compound	symmetry	case	theory	calculated VBM–CBM gap [eV]	measured
Sc2GaN3	I4/mmm	-	EV93	0.6	-
3R-AgGaO2	-	-	DFT-HSE06	2.0	band gap 2.5 eV (3-layer polytype, powder, diffuse reflectance)
GeSi2	P-3m1, #164	-	r2SCANh	1.2	-
CdHg4Se3Te2	Imm2, #44	+0.8% (001) biaxial strain	r2SCAN+rVV10	0.0	-
SnSi3O8	C2/m, #12	-	DFT-HSE06	5.5	-
Sr2AuSb	Fm-3m	-	r2SCAN+D3(BJ)	0.8	-
W2Se3Te	P3m1, #156	+3% biaxial strain in (0001), no Poisson relaxation	optB88-vdW	0.3	-
MgC2	P4_2/mnm, #136	-	B1WC	3.7	-
InSbGeSe4	R3m, #160	-	DFT (LDA)	0.6	-
HfB	Pnma, #62	in the TiB lattice	DFT-r2SCAN	0.0	unstrained HfB (phase not stated): band gap 0 eV (a metal, no gap)
Sn3HfO8	C2/m, #12	in the Sn3GeO8 lattice	DFT-HSE06	4.7	-
Ba2Ca3Bi2O2	P-4m2	-	MS1	0.8	-
Hf2Pt2AlSb	I-42d, #122	-	DFT (LDA)	1.0	-
CsCaP	P4/nmm, #129	+1% biaxial strain in (001), no Poisson relaxation	SCAN0	3.2	-
WV3C4	P-6m2	on the lattice of WMo3C4	DFT-r2SCAN	0.0	-
ZnLaSn	I4/mmm, #139	-	HISS	0.0	-